Computed values

- NaCl-type tin selenide: CHGNet 0.3.0 (machine-learned potential) Hill shear modulus 2.74 GPa, Young's modulus E in the Hill approximation 8.06 GPa, C11 53.16 GPa, C12 42.87 GPa, C44 1.75 GPa, Poisson's ratio (Voigt–Reuss–Hill average) 0.471 [observed: SnSe (Pnma): shear modulus 9.7 GPa (ultrasonic pulse echo); SnSe (α, Pnma): Young's modulus 39 GPa, Poisson's ratio 0.22]
- ScGaN2 (space group P4/mmm, tetragonal), on the lattice of ScInN2: PET-OMat-S (machine-learned potential) Hill shear modulus 85.95 GPa, Young's modulus E in the Hill approximation 202.7 GPa, C11 280.1 GPa, C12 -37.69 GPa, C13 80.11 GPa, C33 143.8 GPa
- TaTi2Si6 (space group C222, orthorhombic): MACE-MPA-0 (machine-learned potential) Hill shear modulus 131.8 GPa, Young's modulus E in the Hill approximation 322.8 GPa, Poisson's ratio (Voigt–Reuss–Hill average) 0.225, longitudinal sound velocity v_l (polycrystalline) 8.001 km/s, transverse sound velocity v_t of the polycrystalline aggregate 4.768 km/s, Debye temperature Θ_D from the average sound velocity 649.4 K
- Sn2GeSiO8 (space group Cmm2, orthorhombic): MACE-MPA-0 (machine-learned potential) Hill shear modulus 115.8 GPa, Young's modulus E in the Hill approximation 291.2 GPa, Poisson's ratio (Voigt–Reuss–Hill average) 0.257, longitudinal sound velocity v_l (polycrystalline) 7.635 km/s, transverse sound velocity v_t of the polycrystalline aggregate 4.367 km/s, Debye temperature Θ_D from the average sound velocity 657.2 K
- TiTaMo2 (space group Fm-3m, cubic): EAM (force field) Hill shear modulus 86.34 GPa, Young's modulus E in the Hill approximation 227.1 GPa, C11 296.0 GPa, C12 158.7 GPa, C44 100.6 GPa, Poisson's ratio (Voigt–Reuss–Hill average) 0.315
- Hg2SSe (space group R3m): DFT-LDA (remark: doubtful) Hill shear modulus 14.91 GPa, Young's modulus E in the Hill approximation 41.38 GPa, C11 86.95 GPa, C12 50.91 GPa, C13 45.76 GPa, C33 95.21 GPa
- titanium (Ti) (space group Im-3m, cubic): EAM (force field) (remark: doubtful: the cell is unstable against strain in DFT) Hill shear modulus 30.45 GPa, Young's modulus E in the Hill approximation 83.81 GPa, C11 120.1 GPa, C12 109.2 GPa, C44 77.30 GPa, Poisson's ratio (Voigt–Reuss–Hill average) 0.376 [observed: shear modulus 15.3 GPa (β (bcc), 1273 K, average computed from measured single-crystal constants); Ti (P63/mmc): Young's modulus 120 GPa (polycrystal, 99.4 wt.% purity), Poisson's ratio 0.345 (polycrystal)]
- Cd4SSeTe2 (space group C2/m, monoclinic): SevenNet-0 (machine-learned potential) Hill shear modulus 16.37 GPa, Young's modulus E in the Hill approximation 44.60 GPa
- WC-type tantalum carbide: PET-OMat-S (machine-learned potential) Hill shear modulus 126.5 GPa, Young's modulus E in the Hill approximation 328.9 GPa, ΔE relative to the B1 phase 405.6 meV atom⁻¹ [observed: TaC (Fm-3m): shear modulus 221 GPa, Young's modulus 579 GPa]
- Ga4AlSbAs4 (space group R3m, rhombohedral): SevenNet-0 (machine-learned potential) Hill shear modulus 22.53 GPa, Young's modulus E in the Hill approximation 59.23 GPa, C11 87.79 GPa, C12 38.02 GPa, C13 33.50 GPa, C33 93.08 GPa
- ScCo6AsP3 (space group P-6m2, hexagonal): MACE-MPA-0 (machine-learned potential) Hill shear modulus 92.86 GPa, Young's modulus E in the Hill approximation 240.8 GPa
- PdCoSi2 (space group Pmc2_1, orthorhombic): PET-OMat-S (machine-learned potential) Hill shear modulus 79.34 GPa, Young's modulus E in the Hill approximation 205.3 GPa, Poisson's ratio (Voigt–Reuss–Hill average) 0.294, longitudinal sound velocity v_l (polycrystalline) 6.269 km/s, transverse sound velocity v_t of the polycrystalline aggregate 3.385 km/s, Debye temperature Θ_D from the average sound velocity 475.0 K
- HfZrNbGeO8 (space group I-4): MACE-MPA-0 (machine-learned potential) Hill shear modulus 65.39 GPa, Young's modulus E in the Hill approximation 176.7 GPa, C11 370.9 GPa, C12 149.4 GPa, C13 110.0 GPa, C33 309.6 GPa
- Ru2Cu5Al5 (space group R3): PET-OMat-S (machine-learned potential) Hill shear modulus 43.18 GPa, Young's modulus E in the Hill approximation 116.8 GPa, C11 172.8 GPa, C12 123.2 GPa, C13 86.91 GPa, C33 255.7 GPa
- NbWSi4 (space group C2/m): PET-OMat-S (machine-learned potential) Hill shear modulus 145.8 GPa, Young's modulus E in the Hill approximation 348.1 GPa
- AlSi2NbO8 (space group I-4m2, tetragonal): MACE-MPA-0+D3(BJ) (machine-learned potential) Hill shear modulus 33.08 GPa, Young's modulus E in the Hill approximation 94.94 GPa, C11 308.1 GPa, C12 243.8 GPa, C13 166.3 GPa, C33 415.8 GPa
- vacancy-ordered double perovskite rubidium hexabromostannate (space group Fm-3m, cubic): GGA-PBE Hill shear modulus 5.04 GPa, Young's modulus E in the Hill approximation 12.89 GPa, C11 14.43 GPa, C12 7.35 GPa, C44 6.38 GPa [observed: C11 19 GPa (Brillouin scattering / ultrasonics), C12 10.4 GPa (Brillouin scattering / ultrasonics), C44 8.4 GPa (Brillouin scattering / ultrasonics)]
- β-tin nitride (space group P6_3/m, hexagonal): GGA-PBEsol Hill shear modulus 32.37 GPa, Young's modulus E in the Hill approximation 88.70 GPa, C11 143.6 GPa, C12 106.3 GPa, C13 70.11 GPa, C33 257.0 GPa [observed: Sn3N4 (γ, spinel, Fd-3m): shear modulus 64 GPa (nanoindentation)]
- In2AlP3 (space group I-4m2), on the lattice of In2AlAs3: PET-OMat-S (machine-learned potential) Hill shear modulus 33.16 GPa, Young's modulus E in the Hill approximation 76.23 GPa, C11 84.79 GPa, C12 4.50 GPa, C13 20.04 GPa, C33 67.22 GPa
- hexagonal-diamond germanium: GGA-PBE Hill shear modulus 43.81 GPa, Young's modulus E in the Hill approximation 105.6 GPa, C11 122.4 GPa, C12 31.14 GPa, C13 22.06 GPa, C33 143.1 GPa [observed: Ge (Fd-3m): shear modulus 52 GPa (300 K), Young's modulus 129 GPa]
- α-quartz silica (space group P3_221, trigonal): GGA-PBEsol Hill shear modulus 39.49 GPa, Young's modulus E in the Hill approximation 82.02 GPa, C11 75.01 GPa, C12 2.96 GPa, C13 5.82 GPa [observed: shear modulus 45.6 GPa (quartz, isotropic polycrystalline average), Young's modulus 75.8 GPa (quartz, single crystal, whisker, 2-10 micron), C11 86.8 GPa (296 K, ultrasonic pulse-echo), C12 7 GPa (quartz, single crystal, 293 K), C13 11.9 GPa (experiment quoted from Kushibiki et al.)]
- Zr3WMo2N6 (space group P3m1): PET-MAD-S 1.6 (machine-learned potential) Hill shear modulus 144.5 GPa, Young's modulus E in the Hill approximation 367.7 GPa, C11 389.0 GPa, C12 153.5 GPa, C13 212.3 GPa, C33 552.9 GPa
- BiGaO3 (space group P6_3/mmc, hexagonal): SevenNet-l3i5 (machine-learned potential) Hill shear modulus 44.76 GPa, Young's modulus E in the Hill approximation 122.0 GPa, C11 183.8 GPa, C12 122.1 GPa, C13 133.9 GPa, C33 194.2 GPa
- Sn7Si (space group P-43m): GFN1-xTB (tight binding) Hill shear modulus 18.40 GPa, Young's modulus E in the Hill approximation 50.13 GPa, C11 77.68 GPa, C12 52.35 GPa, C44 23.63 GPa
- PtNi3GeSi3 (space group Pm, monoclinic): SevenNet-0 (machine-learned potential) Hill shear modulus 36.16 GPa, Young's modulus E in the Hill approximation 100.6 GPa
- Fe2Co3Pt7Cu2 (space group P4mm, tetragonal): EAM (force field) Hill shear modulus 59.83 GPa, Young's modulus E in the Hill approximation 164.4 GPa, C11 318.6 GPa, C12 149.0 GPa, C13 195.8 GPa, C33 237.4 GPa
- InBi2FeO6 (space group R3): PET-OMat-S (machine-learned potential) Hill shear modulus 39.56 GPa, Young's modulus E in the Hill approximation 104.8 GPa, C11 190.2 GPa, C12 112.8 GPa, C13 51.94 GPa, C33 125.6 GPa
- cadmium oxide (CdO) (space group F-43m, cubic): GGA-PBE Hill shear modulus 18.40 GPa, Young's modulus E in the Hill approximation 51.81 GPa, C11 104.5 GPa, C12 88.13 GPa, C44 31.42 GPa, Poisson's ratio (Voigt–Reuss–Hill average) 0.408
- IrAgCuAl9 (space group P4mm): MACE-MPA-0 (machine-learned potential) Hill shear modulus 17.31 GPa, Young's modulus E in the Hill approximation 49.18 GPa, C11 153.9 GPa, C12 77.41 GPa, C13 80.19 GPa, C33 151.4 GPa
- In2SeS (space group P-6m2, hexagonal): SevenNet-0+D3(BJ) (machine-learned potential) Hill shear modulus 13.90 GPa, Young's modulus E in the Hill approximation 36.92 GPa, C11 71.20 GPa, C12 33.34 GPa, C13 15.73 GPa, C33 55.96 GPa
- As2SeTe2 (space group R-3m, rhombohedral): PET-OMat-S+D3(BJ) (machine-learned potential) Hill shear modulus 23.61 GPa, Young's modulus E in the Hill approximation 60.25 GPa, relative energy E_rel (reference: C2/m structure) -74.78 meV atom⁻¹, Poisson's ratio (Voigt–Reuss–Hill average) 0.276
- aluminum (Al) (space group Fm-3m, cubic): PET-OMat-S (machine-learned potential) Hill shear modulus 26.90 GPa, Young's modulus E in the Hill approximation 72.19 GPa, C11 104.8 GPa, C12 61.78 GPa, C44 31.21 GPa [observed: shear modulus 27 GPa (fcc), Young's modulus 70 GPa (fcc), C11 106.9 GPa (single crystal, 293 K, ultrasonic), C12 61.3 GPa (fcc), C44 28.21 GPa (single crystal, 300 K)]